Computed values

We ran r²SCAN on Al2B6N5P3 (space group P3m1) (uniaxial strain ε = -1% along [1-100]) and found that its onset energy of strong light absorption (abs. coeff. 10/μm) is 3.736 eV, its R at 589 nm is 21.34 %, its refractive index at 589 nm is 2.717, its optical extinction coefficient at a wavelength of 589 nm is 0.021, its refractive index at 193 nm is 3.054 and its optical extinction coefficient at a wavelength of 193 nm is 1.360. We ran BEEF-vdW on AgTe2Zn (space group Amm2) (remark: doubtful: it includes the strain energy of another functional's geometry) and found that its E_form is -0.14 eV/atom. When As2CuZr2 (space group P63/mmc) is calculated with PBEsol+SOC, the electronic DOS in a window of about ±0.2 eV centered on the Fermi energy is 0.542 states/eV per atom. We ran SevenNet-0 (machine-learned potential) on Cr4W5 (space group I4/mmm) (remark: without LO-TO splitting) and found that its top zone-centre optical mode is 236 1/cm. We ran r2SCAN+D3(BJ)-ATM on C10H10Br4N2Zn (space group P21/c) and found that its calculated bandgap energy is 1.99 eV. We ran r²SCAN on Au7Ni2 (space group P-31m) (uniaxial strain ε = -0.5% along [1-100]) and found that its average transverse strain is 0.212 %. We ran HSE06 on Fe2NS3 (space group C2/m) (C2/m-ordered, unlike-pair fraction 0%) (remark: doubtful: it includes the strain energy of another functional's geometry) and found that its total energy with respect to the Pm-ordered phase is 16.55 meV atom⁻¹. We ran PBEsol on CuGeNi6 (space group P-6m2) (uniaxial strain ε = +3% along [1-100]) and found that its electronic DOS in a window of about ±0.2 eV centered on the Fermi energy is 1.263 states/eV per atom, its spin polarization ratio near the Fermi energy is -42.68 %, its largest atomic spin magnetic moment is 0.257 μB, its energy relative to the unstrained structure is 5.794 meV atom⁻¹ and its uniaxial normal stress (compression negative) is 5.721 GPa. We ran PET-OMAD-S+D3(BJ) (machine-learned potential) on C4HN5 (space group P21/c) (+1% uniaxial strain along [100]) and found that its volume per atom is 12.1 Å³ per atom. When unstrained C4HN5 (P21/c) is measured, the volume is 12.52 Å³/atom (110 K, diffraction). We ran PET-MAD-S 1.6 (machine-learned potential) on C2Hf3Sn (space group P63/mmc) and found that its lowest optical-branch frequency at the BZ center (negative for an imaginary mode) is 41.95 1/cm. We ran SCAN on Mo4Ru5Al (space group P4/mmm) (remark: doubtful: it includes the strain energy of another functional's geometry) and found that its E_form is -0.09 eV/atom. When PbSn4HgSe6 (space group P2/m) (+3% biaxial strain in the (010) plane, other dimensions held) is calculated with v2-sregTM, the electronic DOS in a window of about ±0.4 eV centered on the Fermi energy is 0.187 states/eV per atom. When Fe4Ga3Ge (space group R3) is calculated with WC, the electronic DOS in a window of about ±0.2 eV centered on the Fermi energy is 0.679 states/eV per atom, the spin polarization ratio near the Fermi energy is -66.41 % and the largest atomic spin magnetic moment is 1.932 μB. When HfPo (space group P63/mmc) is calculated with PET-MAD-S 1.6 (machine-learned potential), the volume per atom is 25.3 Å³ per atom. In experiments on it, the volume is 23.95 Å³/atom (diffraction). When C22F14 (space group P21/c) (biaxial ε∥ = -2%, (010) plane) is calculated with r2SCAN+D3(BJ), the volume per atom is 10.6 Å³ per atom. In experiments on unstrained C22F14 (P21/c), the volume is 11.07 Å³/atom (173 K, diffraction). When MgPb2S4Sn (space group C2/m) is calculated with PBEsol, the E_form is -0.73 eV/atom.